Computed values

Ag2HgGeTeS3 in Cm by r²SCAN with spin-orbit coupling -> E_g (r2SCAN+SOC) 0.26 eV
LiO₄SiV in Pnma, (010) surface plane, on: anion by r²SCAN+U -> H adsorption energy at an anion site 0.05 eV
ZnO in F-43m by HSE06+D3 -> calculated E_g (direct) 2.43 eV, density 5.79 g/cm3 [experiment: band gap = 3.27 eV (zinc blende); ZnO (zincite, P63mc): density = 5.61 g/cm³]
PS₃Sc₄ in Pm-3m by r²SCAN -> net spin moment 0.00 Bohr magnetons per atom
Sc₂Pt₃Si₅ (scandium platinum silicide) in Ibam, (121) surface plane by r²SCAN (remark: on (121), S next to Sc, H to Pt) -> final-state energy for H₂S dissociation onto adjacent sites (r2SCAN) -1.79 eV
ferroelectric orthorhombic hafnium(IV) oxide by PBE0 -> E_g^PBE0 6.85 eV [experiment: HfO2 (monoclinic, P21/c): band gap = 5.8 eV]
Hf₂NbC₃ (hafnium niobium carbide) in Pnma by r²SCAN -> E_surf for the lowest-energy termination of the most easily formed face in the C-rich limit 1.67 J m⁻², WF of the most easily formed facet in its most stable termination at the carbon-rich chemical potential limit 3.54 eV
AsO₅P in P2₁2₁2₁ by r²SCAN -> atomic volume 11.3 A^3/atom [experiment: volume = 11.14 Å³/atom (diffraction)]
BaV4O8 in C2/m by r²SCAN+U (remark: the magnetic order is undecided) -> largest atom-resolved magnetic moment 1.42 Bohr magnetons, μ_0M 0.37 T, ferromagnetic stabilization energy relative to the lowest competing magnetic order 0.0 meV per magnetic atom
LiNdS₂ (lithium neodymium sulfide) in I4₁/amd by r²SCAN+rVV10 -> density 4.00 g/cm3, E_compound − E_competing phases 40 meV atom⁻¹
Hf6Ni7Al16 in Fm-3m by r²SCAN -> rigidity modulus 106 GPa, E 256 GPa
NaSrAs (sodium strontium arsenide) in P-62m by HSE -> calculated E_g (direct) 1.55 eV, calculated band gap including spin-orbit coupling 1.50 eV
MgZr8 in Cmcm by r²SCAN -> density 5.98 g/cm3, E_compound − E_competing phases 50 meV atom⁻¹, cohesion energy 5.20 eV per atom, DOS at the Fermi level 0.84 per eV per atom
CdS₄Sc₂ thiospinel, (311) surface plane by r²SCAN -> surface formation energy 0.74 J m⁻²
Ti₅N₂ (titanium nitride) in C2/c, (112) surface plane by r²SCAN -> surface formation energy 2.27 J m⁻²
Cu7V6O19 in P-1 by r²SCAN+U -> bulk modulus K 134 GPa
NiPdTe (nickel palladium telluride) in Pnma, (100) surface plane, spin-paired calculation by GGA-PBEsol -> vacuum work function 4.63 eV
Mg16Sn8Ge8AsP31 in P1 by r²SCANh -> formation energy from the elements -0.41 eV per atom
TaSi (tantalum silicide) in Immm, temperature: 1600 by PET-MAD corrected by r²SCAN -> thermal expansion anisotropy (α_max − α_min along the cell axes) from 300 K to 1600 K in MD with a DFT-corrected potential 15.3 10⁻⁶/K
wurtzite-stannite copper zinc silicon selenide by an optimally tuned hybrid with spin-orbit coupling -> calculated E_gap 1.85 eV [experiment: band gap = 2.15 eV (wurtz-stannite, indirect, E perpendicular to c, extrapolated to 0 K)]
F₂O₆P₂Zr in P-3m1 by r²SCAN+D4 -> net spin moment 0.00 Bohr magnetons per atom
ordered Sn₀.₁₂₅Ge₀.₈₇₅ in P-43m, (100) surface plane by r²SCAN+rVV10 -> surface formation energy 1.14 J m⁻²
MgAl₆O₁₀ (magnesium aluminum oxide) in Cm, Fᵢ defect by r²SCAN -> binding energy E_b of one inserted F atom -0.50 eV, volume change on inserting one F atom 9.4 Å3, change in total magnetic moment of the cell on adding one F atom 1 Bohr magnetons
MgZn₁₅V₁₆O₄₈ (magnesium zinc vanadium oxide) in P1 by r²SCAN+U (remark: the magnetic order is undecided) -> largest atom-resolved magnetic moment 0.80 Bohr magnetons, μ_0M 0.22 T, ferromagnetic stabilization energy relative to the lowest competing magnetic order 0.0 meV per magnetic atom